DFT results

Cu$_{9}$Ta$_{10}$F$_{60}$ (P$\bar{1}$) by r2SCAN+U → bulk modulus 14 GPa
Mn$_{3}$Pd$_{4}$Te$_{4}$ (P$\bar{4}$3m) by r²SCAN → net moment 1.23 μB per atom
Li2CdSnTe4 (Pmn21) by r2SCAN+rVV10 → net moment 0.00 μB per atom
Fe2RhPd (I4/mmm), (112) surface by r²SCAN → work function 4.66 eV
zirconium(IV) nitride (C2/m) by r²SCAN → shear modulus 115 GPa, Young's modulus 287 GPa [experiment: Zr3N4 (Pnma): Young's modulus = 171.5 GPa (film, mean of five paired hardness and modulus readings)]
Na2AgCr2O8 (P-1) by r2SCAN+U → net moment 0.00 μB per atom
BaZnTi₂N₄ (No. 129) by r2SCAN+rVV10 → net moment 0.00 μB per atom
Fe7Ge (Im-3m), double counting: fixed, kelvin: 600 by r2SCAN+DMFT at 600 K with a fixed double counting → magnetic ions' share of the states at the poorer edge of the gap by DMFT, taken as 0 if there is no gap or a wide band sets it 0.00 %
L21 Ti$_{2}$FeAl by PBEsol → energy of formation -0.26 eV per atom
cubic cadmium indium sulfide by r²SCAN → bulk modulus 74 GPa [experiment: bulk modulus = 78 GPa (powder, high-pressure X-ray diffraction)]
ordered RhCd$_{0.5}$Zn$_{0.5}$ (Fm$\bar{3}$m) by the RPA on the bulk modulus (on r2SCAN's orbitals) → bulk modulus by the RPA 164 GPa
NbFe$_{4}$Si$_{2}$ (P4$_{2}$/mnm) by r²SCAN → largest atomic moment 2.40 μB, magnetisation 1.20 T, size of the spin polarisation at Fermi level 8 %, lead of parallel spins over the best other order 35 meV per magnetic atom
CaCeEuYBi$_{2}$Au$_{2}$O$_{12}$ (P1) by r²SCAN → bulk modulus 101 GPa
Zr$_{2}$WN$_{4}$ (P6$_{3}$/m) by HSE06 → energy of formation -1.20 eV per atom
Sb2B3N3TeI (P321) by HSE06 → theoretical least direct gap 1.23 eV, theoretical band gap with spin-orbit coupling 0.88 eV
BaY$_{3}$InSi$_{2}$ (Pmmn) by PBEsol → net moment 0.00 μB per atom
LiBe$_{4}$P$_{3}$ (I$\bar{4}$m2) by AFQMC on cohesion (with the RPA's size correction) → cohesive energy by AFQMC 3.73 eV per atom, share of the cohesive energy that comes from correlation 36 %
HfTaCo$_{2}$ (Fm$\bar{3}$m) by r²SCAN → shear modulus 72 GPa, Young's modulus 191 GPa
Co$_{3}$Ga$_{2}$Al$_{2}$ (R$\bar{3}$m) by r²SCAN → bulk modulus 134 GPa
Cu$_{2}$GeO$_{5}$ (Pm) by r²SCAN → volume 11.2 Å³ per atom
Ba$_{3}$Sm$_{2}$O$_{6}$ (R$\bar{3}$c) by r2SCANh (remark: 4f moments left out) → net moment 0.00 μB per atom
iron(II) oxide (C2/c) by r2SCAN+U (remark: not an altermagnet) → spin polarisation of a current along its best direction 0.00 %, largest altermagnetic splitting 0.00 eV, mean altermagnetic splitting 0.000 eV
ThZr5Ni2 (Amm2) by PBEsol → net moment 0.00 μB per atom
BiNbO$_{5}$ (P2$_{1}$/c) by r2SCAN+rVV10 → volume 12.6 Å³ per atom
MgOs$_{2}$O$_{6}$ (Pnn2) by HSE06 → volume 11.4 Å³ per atom
CuAlSnF$_{7}$ (P1) by r2SCAN+rVV10 → density 4.70 g/cm³, energy above competing phases 66 meV/atom, cohesive energy 4.60 eV/atom, states at Fermi level 0.05 per eV per atom
Ca$_{8}$La$_{2}$SmO$_{9}$ (Cmmm) by r2SCAN0 → volume 16.2 Å³ per atom
GaNbO$_{3}$ (P2$_{1}$/m) by r²SCAN → density 4.29 g/cm³, energy above competing phases 169 meV/atom, cohesive energy 5.77 eV/atom, states at Fermi level 0.08 per eV per atom
cubic double perovskite Sr$_{2}$NiIrO$_{6}$ by r2SCAN+U → net moment 0.00 μB per atom
Ag$_{26}$W$_{7}$O$_{34}$ (P2) by HSE06 → theoretical band gap 1.53 eV
AlCO$_{4}$ (Pm) by r2SCAN+rVV10 (remark: the magnetic order is undecided) → largest atomic moment 0.57 μB, magnetisation 0.06 T, lead of parallel spins over the best other order 0.0 meV per magnetic atom
BiMnF$_{6}$ (P$\bar{1}$) by r2SCAN+U+rVV10 → energy of formation -2.67 eV per atom